According to hybrid DFT (HSE06), β-SnSe has a theoretical least direct gap of 0.72 eV and a theoretical band gap with spin-orbit coupling of 0.47 eV. Experiment gives SnSe (orthorhombic (GeS-type, Pnma)) a smallest direct gap of 1.07 eV (single crystal, 20 K, photoreflectance). Experiment gives SnSe (orthorhombic distorted rocksalt) a band gap of 0.9 eV.
According to r²SCAN+rVV10, AgSr2AsTe (space group P63/mmc) has a theoretical least direct gap of 0.67 eV.
At the r²SCANh level, MnNi3O4 (space group I4/mmm) shows a theoretical least direct gap of 2.38 eV, a density of 6.49 g/cm³ and an energy above competing phases of 19 meV/atom.
At the hybrid DFT (HSE06) level, alpha-HfNBr shows a theoretical least direct gap of 3.23 eV.
At the hybrid DFT (HSE06) level, LuAsO4 (space group Cmcm) shows a theoretical least direct gap of 5.63 eV.
At the hybrid DFT (HSE06) level, Na2Si2O5 (space group Aem2) shows a theoretical least direct gap of 6.42 eV.
At the r²SCAN+rVV10 level, Bi3SbS6 (space group P21/m) shows a theoretical least direct gap of 1.17 eV.
At the hybrid DFT (HSE06) level, MgV2O6 (space group C2/c) shows a theoretical least direct gap of 4.49 eV.
According to hybrid DFT (HSE06), Rb3CaIO6 (space group R-3c) has a theoretical least direct gap of 4.06 eV.
At the hybrid DFT (HSE06) level, SrN2O6 (space group Pa-3) shows a theoretical least direct gap of 5.87 eV.
According to hybrid DFT (HSE06), Sr6Mg2As2Te5 (space group R-3m) has a theoretical least direct gap of 2.62 eV and a theoretical band gap with spin-orbit coupling of 1.89 eV.
At the hybrid DFT (HSE06) level, SrZnO2 (space group Pnma) shows a theoretical least direct gap of 3.90 eV. Experiment gives SrZnO2 (Pnma) a band gap of 3.95 eV (nanostructure, optical absorption edge).
At the DFT (r2SCAN) level, NbO5As (space group P21/c) shows a theoretical least direct gap of 3.86 eV.
At the hybrid DFT (HSE06) level, Hf2TiO6 (space group C2/m) shows a theoretical least direct gap of 4.79 eV.
According to hybrid DFT (HSE06), Mg4N2S (space group Pnma) has a theoretical least direct gap of 3.10 eV.
According to hybrid DFT (HSE06), Rb2Si10O21 (space group P-1) has a theoretical least direct gap of 6.38 eV.